DFT results

Experimentally, unstrained SrY2O4 (Pnma) has a band gap of 6.1 eV (vacuum-ultraviolet reflectance). When SrY2O4 (space group Cmcm) (on the lattice of SrSc2O4) is calculated with HSE06 hybrid DFT, the theoretical minimum vertical band gap is 4.624 eV. When Li6NO5I (space group F-43m) is calculated with DFT-LDA, the hole effective mass mh* harmonically averaged over directions is 2.519 m0. When ZrAlNaO4 (space group I-4) is calculated with HSE06 hybrid DFT, the theoretical band gap is 5.78 eV. When ordered Mg0.75Hg0.25S (space group P-43m) is calculated with PET-OMAD-S (machine-learned potential) (remark: without LO-TO splitting), the highest optical phonon frequency at Γ is 342 1/cm.